GLLB-SC predicts that Sn2SSe (space group Pmc21) has a directionally averaged hole effective mass (harmonic mean) of 0.521 m₀.
rev-vdW-DF2 predicts that AsFO (space group P2<sub>1</sub>, #4) (+1% biaxial strain in (010), no Poisson relaxation) has a directionally averaged hole effective mass (harmonic mean) of 1.919 m₀, an E<sub>strained</sub> − E<sub>unstrained</sub> of -0.157 meV/atom and an average in-plane stress (σ<sub>xx</sub> + σ<sub>yy</sub>)/2 (tensile > 0) of 0.316 GPa.
r2SCAN+rVV10 gives C<sub>6</sub>H<sub>10</sub>Cl<sub>4</sub>N<sub>4</sub>Pt (space group P-1, #2) (pressurized to 1 GPa) (remark: doubtful) a directionally averaged hole effective mass (harmonic mean) of 3.658 m₀.
rev-vdW-DF2 predicts that β-TeO2 (space group Pbca) (-1.5% biaxial strain in the (001) plane) (remark: doubtful) has a directionally averaged hole effective mass (harmonic mean) of 0.870 m₀.
r2SCAN+rVV10 predicts that tungsten diselenide (space group P-6m2, #187) has a directionally averaged hole effective mass (harmonic mean) of 0.935 m₀. Experiment gives WSe2 (monolayer, P63/mmc) a hole mass of 0.45 m_e (monolayer, temperature dependence of Shubnikov-de Haas oscillation amplitude).
DFT (PBEsol) predicts that FHMg (space group Pmn2<sub>1</sub>, #31) has a directionally averaged hole effective mass (harmonic mean) of 1.244 m₀ and a median ħω of optical transitions of 8.415 eV.
MS2 predicts that HfO<sub>8</sub>Si<sub>2</sub>Zr (space group Pm, #6) (remark: doubtful) has a directionally averaged hole effective mass (harmonic mean) of 3.087 m₀.
DFT (PBEsol) predicts that AsBiLa<sub>2</sub>O<sub>4</sub>Te<sub>2</sub> (space group Amm2, #38) (remark: doubtful: the gap is so narrow that the bands may be inverted) has a directionally averaged hole effective mass (harmonic mean) of 0.739 m₀.
AM05 predicts that HgMg4Se2Te3 (space group R3m) (+0.8% uniaxial strain along [11-20]) has a directionally averaged hole effective mass (harmonic mean) of 0.281 m₀.
v2-sregTM gives Hg<sub>3</sub>S<sub>4</sub>Sn (space group P-43m, #215) a directionally averaged hole effective mass (harmonic mean) of 0.977 m₀.
HISS+SOC gives K2Al3 (space group I4/mmm) (remark: doubtful) a directionally averaged hole effective mass (harmonic mean) of 0.496 m₀.
DFT (PBEsol) predicts that trigonal LaLuGeN2O2 (space group P3m1, no. 156) (remark: doubtful) has a directionally averaged hole effective mass (harmonic mean) of 1.661 m₀.
r2SCAN+rVV10 predicts that At<sub>2</sub>Ge (space group P6<sub>3</sub>mc, #186) has a directionally averaged hole effective mass (harmonic mean) of 1.073 m₀.
r2SCAN meta-GGA gives Cu4Al2InBS8 (space group C2) (-1% biaxial strain in the (001) plane) a directionally averaged hole effective mass (harmonic mean) of 0.943 m₀, an E<sub>strained</sub> − E<sub>unstrained</sub> of 1.928 meV/atom and an average in-plane stress (σ<sub>xx</sub> + σ<sub>yy</sub>)/2 (tensile > 0) of -1.665 GPa.
HSE06+D3(BJ) predicts that C<sub>2</sub>H<sub>5</sub>N<sub>3</sub>O<sub>3</sub> (space group Cc, #9) (remark: doubtful) has a directionally averaged hole effective mass (harmonic mean) of 3.392 m₀.
r2SCAN+D3(BJ) gives F<sub>2</sub>GeH<sub>3</sub>NOS (space group P-1, #2) (pressurized to 0.5 GPa) (remark: doubtful) a directionally averaged hole effective mass (harmonic mean) of 4.451 m₀.